{"compound": "VTi2ZrSi4", "space_group": "Pmmm, orthorhombic", "system": "pressurized to 20 GPa", "method": "PBEsol", "length of lattice vector a [Å]": 3.468, "b [Å]": 4.058, "c lattice constant [Å]": 7.441, "volumetric mass density [g/cc]": 5.554, "mean nearest-neighbour (NN) spacing [Å]": 2.509, "shortest Ti–neighbor distance in the first coordination shell [Å]": 2.468}
{"compound": "MoTa2C3", "space_group": "I4/mmm, tetragonal", "method": "PBE", "length of lattice vector a [Å]": 3.138, "c lattice constant [Å]": 13.37, "volumetric mass density [g/cc]": 12.45, "mean nearest-neighbour (NN) spacing [Å]": 2.193}
{"compound": "Ge2BiSb3Te8", "space_group": "R3m, rhombohedral", "system": "-1.5% equibiaxial strain in (0001)", "method": "rev-vdW-DF2", "length of lattice vector a [Å]": 4.236, "c lattice constant [Å]": 84.05, "volumetric mass density [g/cc]": 6.637, "mean nearest-neighbour (NN) spacing [Å]": 2.991, "shortest Te–neighbor distance in the first coordination shell [Å]": 2.835, "largest Te–ligand distance in the first coordination shell [Å]": 3.251}
{"compound": "Cu3PS4", "space_group": "Pm, monoclinic", "system": "-0.8% equibiaxial strain in (001)", "method": "r2SCAN", "length of lattice vector a [Å]": 5.866, "b [Å]": 3.913, "c lattice constant [Å]": 6.026, "volumetric mass density [g/cc]": 4.201, "mean nearest-neighbour (NN) spacing [Å]": 2.169, "shortest Cu–neighbor distance in the first coordination shell [Å]": 2.217}
{"compound": "FeMgRbF6", "space_group": "Imma, orthorhombic", "method": "PBE+U", "length of lattice vector a [Å]": 7.286, "b [Å]": 7.456, "c lattice constant [Å]": 10.45}
{"compound": "L10 MnGa", "space_group": "P4/mmm", "method": "PBE", "length of lattice vector a [Å]": 2.709, "c lattice constant [Å]": 3.670, "volumetric mass density [g/cc]": 7.688, "mean nearest-neighbour (NN) spacing [Å]": 2.652}
{"compound": "AlMnLa2O6", "space_group": "P4/mmm, tetragonal", "method": "PBEsol", "length of lattice vector a [Å]": 3.819, "c lattice constant [Å]": 7.578, "volumetric mass density [g/cc]": 6.848, "mean nearest-neighbour (NN) spacing [Å]": 2.050, "shortest Al–neighbor distance in the first coordination shell [Å]": 1.859, "largest Al–ligand distance in the first coordination shell [Å]": 1.909}
{"compound": "InGaTe2", "space_group": "I222", "system": "+1% biaxial strain in the (100) plane", "method": "PBE", "length of lattice vector a [Å]": 6.955, "b [Å]": 8.456, "c lattice constant [Å]": 8.543, "volumetric mass density [g/cc]": 5.814, "mean nearest-neighbour (NN) spacing [Å]": 2.906, "shortest In–neighbor distance in the first coordination shell [Å]": 2.841}
{"compound": "GaAlAsSb", "space_group": "R3m", "method": "PBE", "length of lattice vector a [Å]": 4.246, "c lattice constant [Å]": 20.76, "volumetric mass density [g/cc]": 4.507, "mean nearest-neighbour (NN) spacing [Å]": 2.544, "shortest Sb–neighbor distance in the first coordination shell [Å]": 2.640, "largest Sb–ligand distance in the first coordination shell [Å]": 2.687}
{"compound": "Co4GeSi3", "space_group": "P21", "system": "+1.2% uniaxial strain along [010]", "method": "r2SCAN", "length of lattice vector a [Å]": 5.266, "b [Å]": 6.070, "c lattice constant [Å]": 5.888, "volumetric mass density [g/cc]": 6.928, "mean nearest-neighbour (NN) spacing [Å]": 2.278, "shortest Co–neighbor distance in the first coordination shell [Å]": 2.266}
{"compound": "L12 Co3Ti", "space_group": "Pm-3m, cubic", "method": "PBEsol", "length of lattice vector a [Å]": 3.522, "volumetric mass density [g/cc]": 8.542, "mean nearest-neighbour (NN) spacing [Å]": 2.490, "lab value": "a = 3.612 Å (295 K)"}
{"compound": "Cd3ZnS2Se2", "space_group": "R3m", "system": "-1.5% biaxial strain in the (11-20) plane", "method": "PBEsol", "length of lattice vector a [Å]": 4.087, "c lattice constant [Å]": 40.26, "volumetric mass density [g/cc]": 5.263, "mean nearest-neighbour (NN) spacing [Å]": 2.474, "shortest Se–neighbor distance in the first coordination shell [Å]": 2.584, "largest Se–ligand distance in the first coordination shell [Å]": 2.605}
{"compound": "fcc Pm", "method": "PBE", "length of lattice vector a [Å]": 5.149, "volumetric mass density [g/cc]": 7.051, "mean nearest-neighbour (NN) spacing [Å]": 3.641, "lab value": "Pm (P63/mmc): density 7.141 g/cm³ (293 K)"}
{"compound": "GeSi3", "space_group": "C2, monoclinic", "system": "-3% equibiaxial strain in (001)", "method": "PBEsol", "length of lattice vector a [Å]": 7.531, "b [Å]": 6.522, "c lattice constant [Å]": 7.835, "volumetric mass density [g/cc]": 3.092, "mean nearest-neighbour (NN) spacing [Å]": 2.331, "shortest Ge–neighbor distance in the first coordination shell [Å]": 2.353}
{"compound": "Sr2ZrTiO6", "space_group": "P4/mmm", "system": "at 15 GPa", "method": "PBE", "length of lattice vector a [Å]": 5.578, "c lattice constant [Å]": 3.977, "volumetric mass density [g/cc]": 5.507, "mean nearest-neighbour (NN) spacing [Å]": 2.109, "shortest Zr–neighbor distance in the first coordination shell [Å]": 1.988, "largest Zr–ligand distance in the first coordination shell [Å]": 2.035}
{"compound": "2H-WSe2", "space_group": "P6_3/mmc, hexagonal", "system": "pressurized to 1 GPa", "method": "PBE+D3(BJ)", "length of lattice vector a [Å]": 3.268, "c lattice constant [Å]": 12.64, "volumetric mass density [g/cc]": 9.710, "mean nearest-neighbour (NN) spacing [Å]": 2.530, "shortest Se–neighbor distance in the first coordination shell [Å]": 2.530, "largest Se–ligand distance in the first coordination shell [Å]": 2.530, "lab value": "WSe2 (2H, P63/mmc) at ambient pressure: a = 3.282, c = 12.937 Å; WSe2 (hexagonal, P63/mmc) at ambient pressure: density 9 g/cm³"}